formula & space group & system & experiment & functional & remark & result \\
\hline
rhombohedral Cu$_2$Ti$_3$TeP$_6$O$_{24}$ & R3, No. 146 & ε$_{biax}$ = +3% in the (0001) plane & - & PET-MAD-S 1.6+D3(BJ) (machine-learned potential) & - & ΔE vs. the undeformed cell 12.77 meV/atom; ⟨σ$_∥$⟩ (tension positive) 5.506 GPa \\
hexagonal MoSn$_2$ & P6$_2$22, No. 180 & - & - & DFT-PBEsol & - & heat of formation 0.10 eV atom⁻¹ \\
AlBAs2 & Cm & +1% biaxial strain in the (001) plane & - & PET-MAD-S 1.6 (machine-learned potential) & - & volume per atom 19.6 Å³/atom \\
cubic Ti & Im-3m, No. 229 & - & volume 17.68 Å³/atom (298 K, diffraction) & DFT-PBE & - & volume per atom 17.2 Å³/atom \\
BePbAs2 & R3m & on the lattice of BeSnAs2 & - & PBE+D3 & - & computed energy gap 0.00 eV \\
trigonal Mn$_2$Sb$_2$Te$_5$ & P-3m1, No. 164 & - & - & rev-vdW-DF2 & - & D(E) averaged from about 0.2 eV below to about 0.2 eV above E$_F$ 0.278 states/eV per atom; degree of spin polarisation around E$_F$ 12.83 %; maximum local spin moment 4.128 μB \\
monoclinic Se$_2$S & C2, No. 5 & ε$_{biax}$ = -1% in the (001) plane & - & r2SCAN+rVV10 & - & ΔE vs. the undeformed cell 0.489 meV/atom; ⟨σ$_∥$⟩ (tension positive) -0.208 GPa \\
orthorhombic CoNi$_2$GeSi$_2$ & Pmm2, No. 25 & pressure: 4 GPa & - & DFT-PBE & - & computed energy gap 0.00 eV \\
SnSSe & - & ultrathin sheet, -1.2% equibiaxial in-plane strain & - & DFT-r2SCAN & doubtful & IP 6.26 eV \\
hexagonal BiNbC$_2$ & P6$_3$mc, No. 186 & - & - & HSE03 & - & computed energy gap 0.71 eV \\
tetragonal SnCuO$_2$ & P4mm, No. 99 & - & - & DFT (LDA) & - & wavenumber of the lowest-lying optical phonon at the Brillouin zone centre (negative if imaginary) 151.3 cm⁻¹ \\
monoclinic In$_2$Ga$_2$AsPSb$_2$ & Pm, No. 6 & - & - & DFT-PBE & - & volume per atom 29.0 Å³/atom \\